Simulation summary

[PET-OMAD-S (machine-learned potential)] ordered W₀.₇₅Mo₀.₂₅Ta₂ (space group Immm, No. 71): transverse sound velocity v_t of the polycrystalline aggregate = 1.591 km s⁻¹, Debye temperature Θ_D from the average sound velocity = 209.2 K
[r²SCAN] Ba4Si3GeO12 (space group P1): m_h* (harmonic average over directions) = 4.042 mₑ, VRH shear modulus G = 29.74 GPa, VRH Young's modulus = 76.52 GPa, highest zone-center phonon frequency of the computed cell = 1021 1/cm, mixing energy relative to BaSiO₃ and BaGeO₃ in the P212121 structure = 2.003 meV/atom, polycrystalline Poisson's ratio ν (Hill average) = 0.287
[r²SCAN] cadmium gallate (space group P4̄2m, No. 111), +1.2% biaxial strain in the (001) plane: strain perpendicular to the (001) plane = -1.157 %
[HSE03] LaNiCuGa (space group R3m, No. 160): theoretical E_g = 0.00 eV
[r2SCAN+rVV10+SOC] Pb₃Bi₂Se₆ (space group R3̄m, No. 166): atomic volume = 28.8 A^3/atom
[GGA-PBEsol] ZnCdAs₂O₇ (space group Cc, No. 9): theoretical E_g = 1.83 eV
[rSCAN] AlB2-type zirconium diboride (space group P6/mmm, No. 191): atomic volume = 10.2 A^3/atom [expt.: volume 10.18 Å³/atom (diffraction)]
[GGA-PBEsol] ordered K₂S₀.₅Se₀.₅ (space group P4/mmm, No. 123) (remark: doubtful): m_h* (harmonic average over directions) = 2.782 mₑ
[GGA-PBEsol] Mg6Pd2Zn (space group P-3m1): atomic volume = 17.6 A^3/atom
[MACE-MPA-0 (machine-learned potential)] Hf₄RhZn (space group P4/mmm, No. 123) (remark: without LO-TO splitting): highest-frequency Γ mode without LO–TO splitting = 161 1/cm
[GGA-PBEsol] copper aluminum disulfide (space group P4̄m2, No. 115): compression modulus = 92 GPa [expt.: CuAlS2 (chalcopyrite, I-42d): bulk modulus 99 GPa]
[GGA-PBEsol] AlB₂N₃ (space group P3m1, No. 156), +1% biaxial strain in the (11-20) plane: energy difference ΔE with respect to the unstrained lattice = 3.135 meV/atom, mean in-plane normal stress in the tension-positive convention = 6.826 GPa
[LDA] Sc₃RbCu₂O₆ (space group C2/m, No. 12) (remark: doubtful): m_h* (harmonic average over directions) = 2.208 mₑ
[GGA-PBEsol] ordered CdS₀.₈Te₀.₂ (space group P3m1, No. 156): softest optical mode frequency at q = 0 (negative if unstable) = 14.37 1/cm
[GGA-PBEsol] BaMgS2O8 (space group R-3): atomic volume = 12.6 A^3/atom
[GGA-PBEsol] MnRe₃Ga₄Si₄ (space group I4mm, No. 107), +3% uniaxial strain along [110]: softest optical mode frequency at q = 0 (negative if unstable) = 100.7 1/cm
[PBEsol+SOC] ErFe₂Si₂ (space group I4/mmm, No. 139), +1% biaxial strain in the (001) plane (remark: doubtful): electronic DOS in a window of about ±0.2 eV centered on the Fermi energy = 1.990 states/eV per atom
[GGA-PBEsol] LuIn₆GaN₈ (space group P3m1, No. 156): theoretical E_g = 0.17 eV
[GGA-PBEsol] SbPO₅ (space group P4/nmm, No. 129): theoretical E_g = 1.57 eV
[BEEF-vdW] Pb₃SnTe₄ (space group Cmmm, No. 65): ΔE_f = -0.39 eV/atom
[BEEF-vdW] PbZn₃Se₂Te₂ (space group Pm, No. 6): ΔE_f = -0.48 eV/atom
[TASK] GaSb3STe5 (space group R3m), at 4 GPa: electronic DOS in a window of about ±0.2 eV centered on the Fermi energy = 0.093 states/eV per atom
[r²SCAN] ordered Sr₀.₅Ca₀.₅O (space group I4₁/amd, No. 141): calculated density = 4.244 g/cm³, average nearest-neighbor distance = 2.420 angstrom, a = 5.011 angstrom, c = 9.952 angstrom, shortest Ca–X distance (X any atom) = 2.391 angstrom
[GW (G0W0@HSE06)] RbNaZn₂As₂ (space group P3̄m1, No. 164): theoretical lowest direct bandgap = 1.313 eV